CBrN (#59), (010) plane strained biaxially by -1.6% by rVV10 → strain energy 1.850 meV per atom, mean in-plane stress σ$_{∥}$ (positive = tensile) -0.924 GPa
In$_{2}$NiIr$_{2}$Zr$_{3}$Mg (#38) by HSE03+SOC → density of states within about 0.2 eV of the Fermi energy 0.480 states/eV per atom
Mg$_{3}$BeS$_{2}$Se$_{2}$ (#160), -2.25% biaxial strain parallel to (10$\bar{1}$0), zero out-of-plane strain by r2SCAN (remark: doubtful) → electron effective mass m* 0.42 m_e
NiCaSi$_{3}$ (#65) by PET-OMat-S (machine-learned potential) → Voigt–Reuss–Hill shear modulus 61.14 GPa, Young's modulus (Voigt–Reuss–Hill average) 150.5 GPa, polycrystalline Poisson's ratio ν (Hill average) 0.231, longitudinal acoustic velocity (polycrystalline average) 6.962 km/s, shear sound speed (polycrystalline) 4.119 km/s, Debye temperature from elastic wave velocities 529.7 K
AsTaO$_{4}$ (#36) by BEEF-vdW (remark: doubtful) → harmonic mean of the directional hole effective masses 2.677 m_e
Ga$_{5}$PAs$_{4}$ (#44), (001) plane strained biaxially by -1.5% by PET-OMat-S (machine-learned potential) → strain energy 3.568 meV per atom, mean in-plane stress σ$_{∥}$ (positive = tensile) -1.672 GPa
tetragonal perovskite strontium stannate, (001) plane strained biaxially by -1.5% by HSE06 → lattice strain perpendicular to the (001) planes 1.083 %
Co$_{2}$Ta (#227), uniaxial strain ∥ [111]: -4.5% by EAM (force field) → cell volume per atom 12.8 Å³ per atom; vs observed: unstrained Co2Ta (Fd-3m): volume 12.59 Å³/atom (diffraction)
NbAs$_{2}$ (niobium diarsenide) (#12) by SOGGA → cell volume per atom 17.5 Å³ per atom; vs observed: volume 18.01 Å³/atom (295 K, diffraction)
CuNi$_{4}$La$_{2}$Si$_{3}$ (#115) by PBEsol → formation energy per atom -0.68 eV per atom
GaNi$_{6}$Ti (#123), strained +1.8% in shear between [100] and [001] by r2SCAN → average nearest-neighbor distance 2.478 Å, minimum first-shell coordination distance d$_{min}$ of Ti 2.495 Å, longest Ti bond length in the first coordination shell 2.538 Å
Mg$_{2}$GeO$_{4}$ (magnesium orthogermanate) (#227), pressure: 5 GPa by WC (remark: doubtful) → harmonic mean of the directional hole effective masses 0.883 m_e
Ca2Co2N3 (C2/m) by MVS → density of states within about 0.2 eV of the Fermi energy 0.477 states/eV per atom, near-E$_{F}$ spin polarization 4.30 %, maximum spin magnetic moment on a single atom 1.869 μB
C49 zirconium disilicide, uniaxial strain ∥ [100]: +2.25% by PBEsol → power reflection coefficient at 589 nm 54.38 %, refractive index at 589 nm 4.385, extinction coefficient k at 589 nm 3.075, refractive index at 193 nm 1.471, extinction coefficient k at 193 nm 3.028; vs observed: unstrained ZrSi2 (Cmcm): refractive index 3.544
C6H9N5Pd (P-1), at 8 GPa by TASK → calculated bandgap 3.23 eV
Cu$_{7}$W (#225) by r²SCAN+rVV10 → formation energy per atom 0.36 eV per atom